cubic CsSnCl3: theory against experiment

Band gap: calculated: HSE06 hybrid DFT 1.14 eV; DFT-LDA 0.24 eV; HSE06@PBE 1.13 eV; optB86b-vdW 0.78 eV; GW (G0W0 from HSE06) 2.04 eV; PBEsol with ACBN0's U's, on the r2SCAN+rVV10 structure 1.21 eV; LC-ωPBE, on the r2SCAN+rVV10 structure 5.16 eV; evGW0, on the r2SCAN+rVV10 structure 1.99 eV; GW (G0W0 from LDA) 1.61 eV; CAM-B3LYP, on the r2SCAN+rVV10 structure 3.62 eV; r2SCANh 1.35 eV; revPBE+D3 0.97 eV; r2SCAN meta-GGA 0.99 eV; DFT (PBEsol) 0.55 eV | measured: 2.83 eV (optical gap, at room temperature, by diffuse reflectance, on a powder)
Volume: calculated: r2SCAN meta-GGA 34.48 Å³/atom; revPBE 37.58 Å³/atom; optB86b-vdW 34.01 Å³/atom; HSE06 hybrid DFT 35.11 Å³/atom; PBE0 35.18 Å³/atom; PET-OMat-S (machine-learned potential) 35.79 Å³/atom; DFT-LDA 31.79 Å³/atom; MS2 34.26 Å³/atom; HSE06+D3 33.65 Å³/atom; r2SCAN+D4 34.09 Å³/atom; PBEsol+D3(BJ) 32.61 Å³/atom; DFT (PBEsol) 33.51 Å³/atom; DFT (PBE) 35.7 Å³/atom; PBE+D3 34.43 Å³/atom | measured: 33.35 Å³/atom (diffraction)
Lattice constant a: calculated: PBE0 5.603 Å; rev-vdW-DF2 5.553 Å; HSE06 hybrid DFT 5.599 Å; MS2 5.601 Å; AM05 5.572 Å; vdW-DF-cx 5.534 Å; r2SCAN meta-GGA 5.568 Å; DFT (PBE) 5.631 Å; DFT-LDA 5.417 Å; optB88-vdW 5.561 Å; r2SCAN+D3 5.535 Å; r2SCANh 5.565 Å; LAK 5.618 Å; DFT (PBEsol) 5.512 Å | measured: 5.504 Å (diffraction); 5.589 Å (powder XRD)